Computed values

Crystal & Space group & Case & Functional & Volume [Å³ per atom] & experiment \\
\hline
OsWB$_4$ & No. 187 & - & DFT (r2SCAN) & 9 & - \\
ZnCo$_2$Si & No. 123 & - & DFT (r2SCAN) & 11 & - \\
MoTi$_4$C$_5$ & No. 12 & - & DFT (r2SCAN) & 10 & - \\
CaSrSi & No. 62 & - & r2SCAN+rVV10 & 30 & volume = 30.63 Å³/atom (diffraction) \\
CaLi$_2$I$_4$ & No. 12 & - & DFT (r2SCAN) & 37 & - \\
Hf$_2$N & No. 58 & - & DFT (r2SCAN) & 15 & - \\
MnTi2S6 & C2/m & - & DFT (r2SCAN) & 20 & - \\
AlMn$_5$ & No. 164 & - & DFT (r2SCAN) & 14 & - \\
SbAsSe$_3$ & No. 62 & - & r2SCAN+rVV10 & 26 & - \\
WTi$_3$N$_4$ & No. 221 & - & DFT (r2SCAN) & 10 & - \\
CuFe & No. 123 & - & DFT (r2SCAN) & 12 & - \\
TlNbTi$_2$ & No. 63 & - & DFT (r2SCAN) & 18 & - \\
γ-Ni$_2$SiO$_4$ & - & - & r2SCAN+U & 9 & volume = 9.30 Å³/atom (293 K, diffraction) \\
Nb$_3$TiO$_6$ & No. 148 & - & DFT (r2SCAN) & 13 & - \\
InCo$_2$Y & No. 51 & - & DFT (r2SCAN) & 18 & - \\
CoLaO$_3$ & No. 15 & - & hybrid DFT (HSE06) & 11 & volume = 11.11 Å³/atom (diffraction) \\
Th2C & R-3m & no spin & DFT (r2SCAN) & 25 & - \\
LaCo2Ge2 & I4/mmm & - & DFT (r2SCAN) & 17 & - \\
Ir$_3$CaGe$_2$ & No. 191 & - & DFT (r2SCAN) & 17 & - \\
Sr3P14 & P21/c & - & DFT (r2SCAN) & 24 & - \\
Ba3AsP2 & P-62m & - & r2SCAN+rVV10 & 34 & - \\
VWO4 & Pbcn & - & hybrid DFT (HSE06) & 11 & - \\
NbO & No. 221 & - & DFT (r2SCAN) & 12 & volume = 12.44 Å³/atom (diffraction) \\
ordered ZnSiAs$_{0.5}$P$_{1.5}$ & No. 5 & - & DFT (r2SCAN) & 20 & - \\
scheelite-type BaWO4 & I41/a & - & DFT (r2SCAN) & 17 & - \\
CON$_6$ & No. 62 & - & r2SCAN+rVV10 & 13 & volume = 13.58 Å³/atom (150 K, diffraction) \\
Tl$_3$NaF$_6$ & No. 225 & - & DFT (r2SCAN) & 17 & - \\
MnFe2Co3 & P4/mmm & - & DFT (r2SCAN) & 12 & - \\
K$_2$GeOS$_2$ & No. 2 & - & DFT (r2SCAN) & 26 & - \\
Sr$_3$Si$_4$P$_6$ & No. 2 & nonmagnetic calculation & DFT (r2SCAN) & 23 & - \\
PtV$_5$ & No. 12 & - & DFT (r2SCAN) & 14 & - \\
PuNpB$_4$ & No. 191 & - & DFT (r2SCAN) & 12 & - \\